When tetragonal PtMg2SrSi (I4mm) is calculated with r2SCAN+D3(BJ), the density of states within about 0.2 eV of the Fermi level is 0.363 states/eV per atom. When monoclinic YLi3As2 (C2/m) is calculated with DD-RSH-CAM+SOC, the computed widest gap near the Fermi level is 0.557 eV and the computed gap between filled and empty levels is 0.557 eV. We ran HISS+SOC on P substituting for N in BaLaNO (Pmc21) (12.5% P) and found that its computed widest gap near the Fermi level is 2.460 eV and its computed gap between filled and empty levels is 2.460 eV. When a monoclinic Al3Cu2Sr4(010) slab (C2/m) (4.0 Å thick film) is calculated with PBEsol, the mean distance to the nearest neighbour is 2.671 Å, the distance between the film's outermost nuclei is 3.223 Å and the shortest distance between two atoms is 2.390 Å. When In_Mg (14-fold site) in tetragonal ZnAgAu4Mg2 (P4/mmm) (1 out of 8) is calculated with PBEsol, the density of states within about 0.4 eV of the Fermi level is 0.263 states/eV per atom. When tetragonal AuCuLaGe2 (I-4m2) is calculated with PBEsol, the density of states within about 0.2 eV of the Fermi level is 0.267 states/eV per atom, the shear modulus (Hill average) is 42.06 GPa, the Young's modulus (Hill average) is 111.5 GPa, the elastic constant C11 is 174.2 GPa, the elastic constant C12 is 54.09 GPa and the elastic constant C13 is 82.74 GPa. We ran AM05 on tetragonal CaSrB4C4 (I422) and found that its mean electron effective mass is 0.66 electron masses. When an orthorhombic Co2Y2Mg3(100) slab (Cmmm) (5.6 Å thick film) is calculated with HSE06, the density of states within about 0.2 eV of the Fermi level is 0.545 states/eV per atom. We ran HSE06 on the (100) surface of NaCa3Bi2H (Immm) (9.2 Å film) and found that its ionization potential is 2.9 eV. We ran HSE06 on Mo2Ru3Co3 (P-6m2) and found that its density of states within about 0.4 eV of the Fermi level is 0.452 states/eV per atom. We ran vdW-DF2 on an InNaSi2O6 clinopyroxene(001) slab (10.3 Å thick film) and found that its electron affinity is 4.8 eV. When a thin film exposing the (010) face of IrAsTe (≈12-Å-thick layer) is calculated with GW (G₀W₀@PBE), the computed band gap is 1.0 eV. When an atomically thin sheet of hexagonal GaNi3Te2 (P6_3/mmc) (layer count 4) is calculated with rVV10, the density of states within about 0.2 eV of the Fermi level is 0.692 states/eV per atom. We ran r2SCAN on rhombohedral GeSi7C2 (R3m) and found that its density of states within about 0.4 eV of the Fermi level is 0.074 states/eV per atom. We ran PBEsol on a tetragonal Ti2CaSrO6(100) slab (I-42m) (8.1 Å thick film) and found that its computed smallest direct gap is 2.488 eV. When a neutral Al vacancy in Sc2FeAl4Si2 (I4/mmm) (36-atom cell) is calculated with HSE06, the density of states within about 0.4 eV of the Fermi level is 0.324 states/eV per atom. We ran r2SCAN+D3(BJ) on Sb_Ta (13-fold site) in tetragonal Ta2Se (P4/nmm) (12.5% Sb doping) and found that its lattice constant a is 3.430 Å, its lattice constant c is 9.759 Å, its mean distance from the doped site to its 13 nearest neighbours is 3.023 Å and its change in volume per atom is 2.153 %. We ran r2SCAN on Hf3Rh2Al3 (P-62m) and found that its density of states within about 0.4 eV of the Fermi level is 0.452 states/eV per atom. We ran PBEsol on hexagonal MoNbN2 (P-6m2) and found that its density of states within about 0.4 eV of the Fermi level is 0.423 states/eV per atom. When neutral As_S (site 1 of 2) in monoclinic Sc8As4S3 (C2/m) (supercell of 30 atoms) is calculated with PBEsol, the density of states within about 0.4 eV of the Fermi level is 0.385 states/eV per atom. We ran r2SCAN on monoclinic IrP2 (P2_1/c) and found that its formation energy is -0.8 eV per atom. We ran PBEsol on Ga2AlAsP2 (C2221) and found that its volume is 21 Å³ per atom. When a neutral Te vacancy in TiTe (P4/nmm) (32-atom cell, Ti-rich) is calculated with rVV10, the formation energy is 1.2 eV. We ran PET-OMAD-S (machine-learned potential) on Ir2Si (Fm-3m) and found that its bulk modulus is 268 GPa. We ran v2-sregTM on tetragonal V2MgO4 (I4_1/amd) and found that its density of states within about 0.4 eV of the Fermi level is 0.453 states/eV per atom and its largest spin moment on one atom is 1.657 μB. When V2MgO4 (I41/amd) is measured, the ordered moment is 0.7 μB (for V, neutron diffraction). We ran HSE06 on tetragonal AlGa4P4As (I-4) and found that its computed widest gap near the Fermi level is 2.216 eV and its computed gap between filled and empty levels is 2.216 eV. When tetragonal InCo2Ti2 (P4/mbm) is calculated with r2SCAN, the volume is 14 Å³ per atom. When orthorhombic Co5TaTi6 (Immm) is calculated with PBEsol, the volume is 13 Å³ per atom. We ran sX-LDA on tetragonal AuCs2Br7 (I4/mmm) and found that its computed band gap is 1.7 eV. We ran MACE-MPA-0 (machine-learned potential) on monoclinic VCaAs2O8 (C2/m) and found that its volume is 14 Å³ per atom. We ran r2SCAN+rVV10 on Cr_Co in rhombohedral NiCo3As3S5 (R3) (1 out of 6) and found that its substitution energy is 0.1 eV. When hexagonal Rh3W (P6_3/mmc) is calculated with MGGAC, the density of states within about 0.4 eV of the Fermi level is 0.717 states/eV per atom.